Computed values

[DFT (r2SCAN)] orthorhombic Ca2GeS4(001) surface (Fddd), 7.5 Å film: ionization potential = 6.5 eV
[hybrid DFT (HSE06)] BaCdOS, (11-20) slab, about 8 Å thick (on the ordered crystal's own axes), with Sr for the outermost Ba: ionization potential = 5.6 eV
[DFT (LDA)] Bi4Sb2SeTe8 (Cm), sheet, 2 layers (remark: doubtful): ionization potential = 5.2 eV
[DFT (LDA)] hexagonal Se2Zr (P-6m2), nanosheet, 3 layers: ionization potential = 5.9 eV [experiment: Se2Zr (P-3m1): ionisation energy = 6.12 eV (single crystal, (001) face, photoemission)]
[r2SCAN+D3(BJ)] monoclinic Se8Sn3Zr (P2/m), nanosheet, 1 layer: ionization potential = 6.2 eV
[DFT-PBEsol] monoclinic As2GaIn5Sb4(100) surface (C2), 6.7 Å film: ionization potential = 4.8 eV
[DFT-PBEsol] orthorhombic Ag2Se3Sn(010) surface (Fdd2), 12.8 Å film: ionization potential = 5.2 eV
[HLE16] Mg5ZnO6 (P-4m2), (110) surface, 11.9 Å film: ionization potential = 6.4 eV
[HISS+SOC] monoclinic HfIn2Se3 (P2_1/m), nanosheet, 1 layer: ionization potential = 4.6 eV
[HSE12] AgInSTe (Cc), (010) surface, 13.0 Å film: ionization potential = 6.2 eV
[DFT-PBEsol] Cs2CdAsH (P21/m), (010) surface, 4.5 Å film: ionization potential = 2.9 eV
[DFT (r2SCAN)] monoclinic CaSe3Sn2(010) surface (C2/m), 19.0 Å film: ionization potential = 5.0 eV
[HSEsol] PtS2, nanosheet: ionization potential = 7.1 eV
[LDA+U] NiTa2F12 (P-1), sheet, 1 layer: ionization potential = 9.2 eV
[rVV10] Li2PtBr6 (P-31m), sheet, 2 layers: ionization potential = 7.0 eV
[hybrid DFT (HSE06)] trigonal KRhSe2(10-10) surface (P-3m1), 9.9 Å film: ionization potential = 4.6 eV
[DFT-PBEsol] Ca3N2 (R-3c), (10-10) surface, 7.1 Å film: ionization potential = 2.2 eV
[hybrid DFT (HSE06)] tetragonal S2Sn(110) surface (I-42d), 6.1 Å film: ionization potential = 7.2 eV [experiment: S2Sn (P-3m1): ionisation energy = 6.44 eV (single crystal, 300 K, slight surface contamination, possible band bending, XPS)]
[DFT (r2SCAN)] AlAuBr3Cl, S incorporated on the Br sublattice (SBr) (site 2 of 3) in a sheet, 1 in 18 (remark: doubtful): ionization potential = 6.9 eV
[hybrid DFT (HSE06)] orthorhombic KNaPdS2(010) surface (Cmc2_1), 11.0 Å film: ionization potential = 4.2 eV
[DFT-PBEsol] monoclinic AlGaSSe2(010) surface (Cc), 23.0 Å film: ionization potential = 5.9 eV
[HSE12] trigonal ordered Sc0.5Al0.5N(11-20) surface (P3m1), 5.0 Å film: ionization potential = 5.1 eV
[r2SCAN+rVV10] orthorhombic Ca3InN3(001) surface (Cmcm), 12.5 Å film: ionization potential = 3.7 eV
[hybrid DFT (HSE06)] monoclinic AgBS2(001) surface (C2/c), 6.9 Å film: ionization potential = 6.9 eV
[r2SCAN+D3(BJ)] AgC4N3 (Ima2), sheet, 2 layers: ionization potential = 6.1 eV
[hybrid DFT (HSE06)] orthorhombic Po2Rb3Se2Ta(110) surface (Fmm2), 8.5 Å film: ionization potential = 5.2 eV
[PBEsol+D3] Cd2HgTe3, (100) film, about 14 Å thick ({11-20} on the underlying hexagonal axes): ionization potential = 5.2 eV
[DFT (LDA)] tetragonal AgBiCl6Rb2(100) surface (I4/m), 3.7 Å film: ionization potential = 5.6 eV
[HSE06+D3] Ga2TeSe (P63mc), sheet, 2 layers (remark: doubtful): ionization potential = 6.0 eV
[hybrid DFT (HSE06)] CsPbI3 (Cmcm), (100) surface, 9.4 Å film: ionization potential = 5.9 eV [experiment: CsPbI3 (orthorhombic perovskite, Pnma): ionisation energy = 6.25 eV (film, UPS with fitted band onset)]
[DFT (r2SCAN)] monoclinic ordered Al0.8Ga0.2P0.6As0.4(010) surface (Cm), 5.9 Å film: ionization potential = 5.6 eV
[DFT-PBEsol] monoclinic Ba2CaMoO6(010) surface (C2/m), 5.9 Å film: ionization potential = 4.8 eV